Calculated properties

γ-BiB3O6 (P21/c), interstitial O
functional: DD-RSH-CAM
(+1/0) defect level above the top of the valence band: 1.61 eV
(+1/0) defect level below the bottom of the conduction band: 4.44 eV
(0/-2) defect level above the top of the valence band: 3.89 eV
(0/-2) defect level below the bottom of the conduction band: 2.16 eV

triclinic BaMg2(BO3)2(001) slab (P-1, triclinic), terminated by MgO over B, from the bulk band edges
functional: r2SCAN
electron affinity χ: 1.10 eV

trigonal Li2CeP2(10-11) slab (P-3m1, trigonal), terminated by Li over P
functional: r2SCAN
calculated band gap energy at the crystal face: 0.92 eV

monoclinic AgMo6Te6 (C2/m, monoclinic)
functional: r²SCAN+rVV10
shortest Mo–Mo bond length: 2.63 Å
nearest-neighbour bond length d(Mo–Te): 2.79 Å
nearest-neighbour bond length d(Ag–Te): 2.88 Å

orthorhombic HgZnSe2 (Pna21, orthorhombic), selenium on the zinc site, in the growth limit that most favours this defect
functional: r²SCAN+rVV10 with HSE06 band edges
formation energy (charge +2, Fermi level at VBM): 0.77 eV
formation energy (charge +1, Fermi level at VBM): 1.04 eV
formation energy (charge 0, Fermi level at VBM): 1.39 eV
formation energy (charge -1, Fermi level at VBM): 2.59 eV
formation energy (charge -2, Fermi level at VBM): 3.67 eV

tetragonal SiSe2 (I-42d, tetragonal), substitutional fluorine impurity at the selenium site
functional: r²SCAN+rVV10 with HSE06 band edges
E_ZPL (electron capture, initial charge +1): 1.89 eV
relaxation energy for electron capture in charge state +1: 0.78 eV
avg. phonon energy (e⁻ capture at q = +1): 20 meV
lower limit on the Huang–Rhys factor for electron capture by a center of charge +1: 38.4
classical barrier for electron capture by multiphonon emission at a center of charge +1: 0.40 eV
PL peak position for radiative electron capture by the +1 charge state: 1.11 eV

Hf2N2S (P-3m1), Si on N's site
functional: r²SCAN with HSE06 band edges
remark: further charges may be stable
(+3/+2) defect level above the top of the valence band: 1.13 eV
(+3/+2) defect level below the bottom of the conduction band: 0.63 eV
(+2/+1) defect level above the top of the valence band: 1.17 eV
(+2/+1) defect level below the bottom of the conduction band: 0.59 eV
(+1/0) defect level above the top of the valence band: 1.44 eV
(+1/0) defect level below the bottom of the conduction band: 0.33 eV

trigonal BaSr2MgSi2O8 (P-3m1, trigonal), substitutional nitrogen impurity at the oxygen site, atomic position 6i: 0.18, 0.82, 0.68
functional: HSE06
(+1/0) defect level above the top of the valence band: 1.17 eV
(+1/0) defect level below the bottom of the conduction band: 5.49 eV
(0/-1) defect level above the top of the valence band: 2.41 eV
(0/-1) defect level below the bottom of the conduction band: 4.25 eV

rhombohedral ScWN3 (R3c, rhombohedral), hydrogen in an interstitial position
functional: HSE06
(+1/0) defect level above the top of the valence band: 2.44 eV
(+1/0) defect level below the bottom of the conduction band: 0.00 eV

Ge0.875Ag0.125S (Pnma), random alloy
functional: r²SCAN+rVV10
mean separation between nearest-neighbor germanium and sulfur atoms: 2.40 Å
mean separation between nearest-neighbor silver and sulfur atoms: 2.64 Å

orthorhombic CuNiSbS3 (P212121, orthorhombic), antimony vacancy
functional: HSE06
remark: further charges may be stable
(+1/-1) defect level above the top of the valence band: 0.29 eV
(+1/-1) defect level below the bottom of the conduction band: 1.14 eV
(-1/-2) defect level above the top of the valence band: 1.15 eV
(-1/-2) defect level below the bottom of the conduction band: 0.27 eV
(-2/-3) defect level above the top of the valence band: 1.23 eV
(-2/-3) defect level below the bottom of the conduction band: 0.20 eV

triclinic Rb2Li2SiO4 (P-1, triclinic), lithium vacancy, Wyckoff 2i, x = 0.43, y = 0.19, z = 0.44, growth conditions giving the defect its lowest formation energy
functional: r²SCAN with HSE06 band edges
remark: further charges may be stable
formation energy (charge 0, Fermi level at VBM): 1.13 eV
formation energy (charge -1, Fermi level at VBM): 2.92 eV

Y2Si3O3N4 (P-421m), neutral Si vacancy, site 4e at 0.36 0.86 0.05, Si-rich
functional: r2SCAN
ΔEf: 8.22 eV

MgGeAs2 (I-42d), As vacancy
functional: HSE06
(+1/0) defect level above the top of the valence band: 0.44 eV
(+1/0) defect level below the bottom of the conduction band: 1.09 eV
(0/-1) defect level above the top of the valence band: 0.62 eV
(0/-1) defect level below the bottom of the conduction band: 0.91 eV

tetragonal MgAl2SiN4 (I-42m, tetragonal), magnesium on the aluminum site
functional: r²SCAN with HSE06 band edges
remark: further charges may be stable
E_ZPL (electron capture, initial charge 0): 3.35 eV
relaxation energy for electron capture in charge state 0: 0.67 eV
avg. phonon energy (e⁻ capture at q = 0): 81 meV
lower limit on the Huang–Rhys factor for electron capture by a center of charge 0: 8.2
classical barrier for electron capture by multiphonon emission at a center of charge 0: 2.69 eV
PL peak position for radiative electron capture by the 0 charge state: 2.68 eV

C6H2Cl3OTl (C2/c), (20-1) surface, ending in HCl (out of TlHOCl) over C, C, Cl (out of HCl), C, C, H (out of HCl), C, C, TlO (out of TlHOCl) and Cl, from the bulk band edges
functional: HSE06
ionization potential: 5.88 eV

orthorhombic WMoS4 (Amm2, orthorhombic), sulfur on the tungsten site
functional: r²SCAN+rVV10 with HSE06 band edges
(0/-1) defect level above the top of the valence band: 0.71 eV
(0/-1) defect level below the bottom of the conduction band: 0.82 eV
(-1/-2) defect level above the top of the valence band: 1.30 eV
(-1/-2) defect level below the bottom of the conduction band: 0.23 eV

monoclinic Ti3Se4 (C2/m, monoclinic), neutral titanium vacancy, lattice site 2a (0 0 0), μ_Ti at the Ti-rich limit
functional: r2SCAN
ΔEf: 1.42 eV

orthorhombic ScCr6Ge6 (Amm2, orthorhombic), neutral germanium vacancy, Wyckoff position 4e at (0.5, 0.16, 0.51), Ge-rich limit
functional: r2SCAN
formation energy before relaxation: 2.17 eV
ΔM_tot: 1 μB

K6Na3GaSb4 (P63/mmc), Mg on Na's site, in the growth that favours it most
functional: r²SCAN+rVV10 with HSE06 band edges
remark: further charges may be stable
formation energy (charge +1, Fermi level at VBM): -0.15 eV
formation energy (charge -1, Fermi level at VBM): 2.94 eV

hexagonal La3AuSiS7(11-20) slab (P63, hexagonal), terminated by half a plane of Au2Si2S2 over S, from the bulk band edges
functional: HSE06
electron affinity χ: 3.70 eV

rhombohedral Ca2Hf7O16 (R-3, rhombohedral), hafnium vacancy, 18f (0.0, 0.37, 0.89)
functional: r²SCAN with HSE06 band edges
number of unpaired electrons per defect of charge +4: 0.00
number of unpaired electrons per defect of charge +1: 1
number of unpaired electrons per defect of charge 0: 2
number of unpaired electrons per defect of charge -3: 1
number of unpaired electrons per defect of charge -4: 0.00

Zr0.938Nb0.062O2 (P21/c, monoclinic), configurationally random alloy
functional: r2SCAN
mean separation between nearest-neighbor zirconium and oxygen atoms: 2.16 Å
mean separation between nearest-neighbor niobium and oxygen atoms: 2.13 Å

tetragonal Zr3SiO8 (I-42m, tetragonal), interstitial oxygen
functional: r²SCAN with HSE06 band edges
E_ZPL (electron capture, initial charge +1): 4.46 eV
relaxation energy for electron capture in charge state +1: 1.29 eV
PL peak position for radiative electron capture by the +1 charge state: 3.17 eV
PL band width W(300 K) for electron capture by the +1 state: 0.82 eV

β-Si3N4, substitutional zirconium impurity at the silicon site
functional: HSE06
remark: some electrons of Zr_Si(-2) may be the host's own
total magnetic moment in charge state -2: 0 μB

tetragonal Y5Rh4Ir(001) slab (P4/mmm, tetragonal), terminated by half a plane of Rh over Y, Rh, Y, Rh, Y and Ir and, on the other side, terminated by half a plane of Rh over Y, Rh, Y and Ir
functional: r2SCAN
average surface energy: 1.65 J/m²
average isotropic surface stress (positive = tensile): -0.8 N/m

rutile (TiO2), interstitial titanium
functional: r²SCAN with HSE06 band edges
remark: further charges may be stable
number of unpaired electrons per defect of charge +4: 0.00
number of unpaired electrons per defect of charge +3: 1
number of unpaired electrons per defect of charge +2: 0.00

hexagonal InAlO3 (P63/mmc, hexagonal), substitutional fluorine impurity at the oxygen site, 4f position, fractional coordinates 1/3, 2/3, 0.09, growth conditions that best promote this defect
functional: r²SCAN with HSE06 band edges
formation energy (charge +1, Fermi level at VBM): -2.43 eV
formation energy (charge 0, Fermi level at VBM): 1.58 eV

C11b Ti2Pd
functional: r2SCAN
V/N: 15.9 Å³ per atom
expt.: volume 16.00 Å³/atom (diffraction)

trigonal WSeS (P-3m1, trigonal), sulfur vacancy, 2d (1/3, 2/3, z) with z = 0.94
functional: r²SCAN+rVV10 with HSE06 band edges
PL band width W(300 K) for hole capture by the -1 state: 0.17 eV

rhombohedral Sr4RhO6(10-11) slab (R-3c, rhombohedral), terminated by O over 2 Sr, from the bulk band edges
functional: HSE06
electron affinity χ: 1.89 eV

orthorhombic SrB2O4(010) slab (Pbcn, orthorhombic), terminated by 2 O over 2 B
functional: r2SCAN
displacement of surface oxygen atoms away from the middle of the slab: -0.08 Å